DFT results

Task: estimate the WC result for tellurium incorporated on the phosphorus sublattice (Te_P) in pyrite P₂Pt (1-in-32 replacement) (remark: doubtful: it includes the strain energy of another functional's geometry).
Answer: substitution energy 2.28 eV

Q: What does r2SCAN+D3(BJ)-ATM give for a neutral interstitial lithium atom (Liᵢ) in Al₂S₃ [R-3, No. 148] (supercell size: 70 atoms)?
A: The calculated widest gap near the Fermi level is 2.659 eV and the calculated gap between filled and empty levels is 0.000 eV.
In experiments on undoped Al2S3 (P61), the band gap is 4.1 eV.

Task: estimate the r2SCAN meta-GGA result for H₃RbSi [P2₁/m, No. 11].
Answer: calculated band gap 2.29 eV

Q: What does DSH give for a neutral missing tellurium atom (v_Te) (next to 3 Mo) in Mo₃S₆Te₂W [Pm, No. 6] (supercell size: 24 atoms)?
A: The calculated widest gap near the Fermi level is 0.578 eV and the calculated gap between filled and empty levels is 0.578 eV.

Task: estimate the DFT-LDA result for a 2D sheet of In₂Po₅ [C2/m, No. 12] (2-layer).
Answer: hole mass (harmonic mean over directions) 0.373 m_e

Q: What does HSE06 hybrid DFT give for Gd substituting for La in LaYIrZn [F-43m] (1 in 8) (remark: doubtful: it includes the strain energy of another functional's geometry)?
A: The substitution energy is -0.19 eV.

Q: What does HSE06 hybrid DFT give for Ag₃In₂Sn₂ [C2/m, No. 12]?
A: The calculated band gap is 0.00 eV.

Q: What does r2SCAN meta-GGA give for a PTeY₂(11-20) slab [P6₃/mmc, No. 194] (thickness t = 4.1 Å)?
A: The work function is 3.47 eV.

Q: What does MACE-MPA-0 (machine-learned potential) give for a neutral missing phosphorus atom (v_P) in Al₄As₃P [Pm, No. 6] (32-atom cell, chemical potentials of the pure elements)?
A: The defect formation energy is 3.72 eV.

Task: estimate the EAM (force field) result for AlAu₄Pd [Amm2, No. 38].
Answer: lowest optical phonon at the zone centre (negative if imaginary) 72.45 cm⁻¹

Task: estimate the HSE06 hybrid DFT result for an As₂Cu₂Sr(100) slab [P4/nmm, No. 129] (thickness t = 10.6 Å).
Answer: work function 4.03 eV

Task: estimate the PET-OMat-S (machine-learned potential) result for a neutral missing niobium atom (v_Nb) in Co₉Nb₂Ta [P4/mmm, No. 123] (48-atom cell, chemical potentials of the pure elements).
Answer: defect formation energy 3.78 eV

Task: estimate the DFT-LDA result for germanium incorporated on the aluminum sublattice (Ge_Al) (site 5 of 5) in Al₅As₈GaIn₂ [Pm, No. 6] (1-in-10 replacement) (remark: doubtful: it includes the strain energy of another functional's geometry).
Answer: substitution energy 1.64 eV

Q: What does DFT (PBEsol) give for an Al₄IrNi₂Rh(110) slab [P4/mmm, No. 123] (thickness t = 8.3 Å)?
A: The work function is 4.88 eV.

Q: What does HSE06 hybrid DFT give for a MoO₄Zr(110) slab [I4₁/amd, No. 141] (thickness t = 7.0 Å) (remark: doubtful: two programs disagree under PBEsol)?
A: The calculated band gap is 2.51 eV.

Q: What does DFT (PBEsol) give for CuGa₂V [P4/mmm, No. 123]?
A: The density of states within about 0.4 eV of the Fermi level is 0.436 states/eV per atom.

Task: estimate the r2SCAN meta-GGA result for a NbO₄Sc(110) slab [C2/c, No. 15] (thickness t = 9.0 Å).
Answer: surface energy 1.04 J/m2

Task: estimate the r2SCAN+D3(BJ)+SOC result for the (010) surface of HfNb2Sn [P21/m] (3.6 Å film).
Answer: density of states within about 0.2 eV of the Fermi level 0.977 states/eV per atom

Q: What does SOGGA give for Co₅Ga₆ [Immm, No. 71]?
A: The calculated band gap is 0.00 eV.

Q: What does DFT-LDA give for tantalum incorporated on the zirconium sublattice (Ta_Zr) in HfN₂Zr [P-6m2, No. 187] (1-in-9 replacement)?
A: The density of states within about 0.4 eV of the Fermi level is 0.264 states/eV per atom.

Q: What does OFR2 give for antimony incorporated on the tellurium sublattice (Sb_Te) (site 3 of 3) in MoSeTe₃Zr [P3m1, No. 156] (1-in-12 replacement)?
A: The density of states within about 0.4 eV of the Fermi level is 0.454 states/eV per atom.

Task: estimate the SevenNet-l3i5 (machine-learned potential) result for AgCuLaY [P4mm, No. 99].
Answer: volume 24.2 Å³/atom

Task: estimate the MACE-MPA-0 (machine-learned potential) result for KO₃Ru [P2₁/c, No. 14] (remark: without LO-TO splitting).
Answer: top optical phonon 772 cm-1

Task: estimate the r2SCAN meta-GGA result for a BBe₄(100) slab [P4/nmm, No. 129] (thickness t = 6.7 Å).
Answer: surface energy 2.10 J/m2

Task: estimate the rVV10 result for a 2D sheet of S₇Se₃W₅ [Cm, No. 8] (1 layer thick).
Answer: calculated smallest direct gap 1.698 eV
When WS1.4Se0.6 (alloy, P63/mmc) is measured, the optical gap is 1.81 eV (1 layer, micro-photoluminescence peak).

Q: What does r2SCAN meta-GGA give for CoFeNi₄Pt₃ [Cm, No. 8]?
A: The Poisson's ratio (Hill average) is 0.317, the longitudinal speed of sound in a polycrystal is 5.008 km/s, the transverse speed of sound in a polycrystal is 2.594 km/s and the elastic Debye temperature is 372.5 K.

Q: What does HSE06 hybrid DFT give for Cs2CdS2 [Ibam]?
A: The lattice constant a is 7.489 Å, the lattice constant b is 13.96 Å and the lattice constant c is 6.788 Å.

Q: What does rVV10 give for YTeBr [Pmmn] (remark: without LO-TO splitting)?
A: The top optical phonon is 190 cm-1.

Q: What does DFT-LDA give for an AgGaO₂(100) slab [Pna2₁, No. 33] (thickness t = 5.5 Å)?
A: The ionization energy is 6.04 eV.

Q: What does N12 give for aluminum incorporated on the germanium sublattice (Al_Ge) in Ge₂Rh₃ [P-3m1, No. 164] (1-in-12 replacement) (remark: doubtful)?
A: The density of states within about 0.4 eV of the Fermi level is 0.346 states/eV per atom.

Q: What does DFT-LDA give for iron incorporated on the nickel sublattice (Fe_Ni) (16-fold site) in Ni₅Ta [F-43m, No. 216] (1-in-20 replacement) (remark: doubtful: it includes the strain energy of another functional's geometry)?
A: The substitution energy is 0.64 eV.

Q: What does r2SCAN meta-GGA give for a Pt₂RuSc₃(10-10) slab [P-3m1, No. 164] (thickness t = 11.8 Å)?
A: The surface energy is 1.68 J/m2.